Calculated properties

Compound  Space group  System  Functional  Remark  Result  observed
TaNi7  P-6m2  neutral N interstitial, 24-atom cell, Ta-rich  PBEsol  -  defect formation enthalpy ΔH_f 0.22 eV  -
double perovskite Ca2MnWO6  -  -  r2SCAN  not the ground state  largest local magnetic moment (spin contribution) 4.287 μB  ordered moment = 4.91 μB (for Mn, 1.9 K, neutron powder diffraction)
Cu1 O1 P1 Th1  P4/nmm  (100) facet, film thickness 5.8 Å  PBEsol  -  surface energy 1.70 J/m²  -
potassium fluoride  Pm-3m  bromine-on-fluorine substitution, 1/16 substitution  SevenNet-0 (machine-learned potential)  -  ΔE_sub 2.40 eV  -
Cd3ZnS4  P3m1  -  DD-RSH-CAM  -  calculated widest band gap in the vicinity of the Fermi level 2.793 eV; calculated electronic gap between occupied and empty levels 2.793 eV  -
Ag5 Ca1 Mg1  I-4m2  -  PET-OMat-S (machine-learned potential)  -  lowest zone-centre optic mode frequency (negative when imaginary) 53.33 1/cm  -
Y1 Zn3  Pnma  -  LDA  doubtful: it includes the strain energy of another functional's geometry  heat of formation -0.40 eV per atom  formation enthalpy = -160 kJ/mol (give or take 0.02, extrapolated from higher temperatures, at 298 K, from the vapour pressure of zinc)
La8 P3 Sb1 Te4  R-3m  neutral vacancy on the lanthanum sublattice (next to 2 P, 1 Sb and 3 Te), 32 atoms/cell  mBEEF  -  density of states N(E) averaged over approximately E_F ± 0.4 eV 0.389 states/eV per atom  -
Ga1 Pd2 Si1 Sr1  P4/nmm  -  HSE06  -  density of states N(E) averaged over approximately E_F ± 0.4 eV 0.466 states/eV per atom  -
In3P2As  Cc  (010) surface, 18.9 Å film  MVS  -  E_vac − E_CBM 3.90 eV  -
Cu4 Ni2 Sc1  I4/mmm  -  LDA  -  density of states N(E) averaged over approximately E_F ± 0.2 eV 0.565 states/eV per atom  -
YbNi2P2  Fmmm  -  MACE-MPA-0 (machine-learned potential)  -  volume 14.0 A^3/atom  -